First-principles data

formula  space group  system  functional  remark  largest local magnetic moment (spin contribution) [Bohr magnetons]  experiment
MgMnO2  C2/m  -  r²SCAN  -  4.365  -
Np4SO3  Pm-3m  -  GGA-PBEsol  -  3.157  -
(11-20) Cr2InCl6 surface  P-31m  thickness t = 12.4 Å  LDA  -  3.923  -
Cs3RbBr4  Cmmm  Se substituting for Br (next to 5 Cs and 1 Rb), 1 in 16  HSE  doubtful: two programs disagree under PBEsol  0.861  -
Mn3Al9Si  P63/mmc  -  r2SCAN+rVV10  doubtful: the moment doesn't fit the electron count, so bands are partly filled on this k-mesh  1.962  -
Cu3Nb2O8  P-1  -  AK13  not the ground state  0.644  ordered moment = 0.69 μB (triclinic, polar helicoidal magnetic phase, powder, for Cu, 1.6 K)
YMnAlS4  Imma  -  EV93  not the ground state  4.368  -
TlCuMnSe2  I-4m2  -  optB88-vdW  not the ground state  4.231  -
PuO2  Fm-3m  -  r²SCAN  -  3.745  -
(010) Cr2Ag2SbS6 surface  C2/m  thickness t = 16.1 Å  LDA+U  -  3.022  -
Li3NpO4  Fmmm  -  GGA-PBEsol  -  1.649  -
UOF4  R3m  neutral O vacancy, 36-atom cell  GGA-PBEsol  doubtful  0.877  -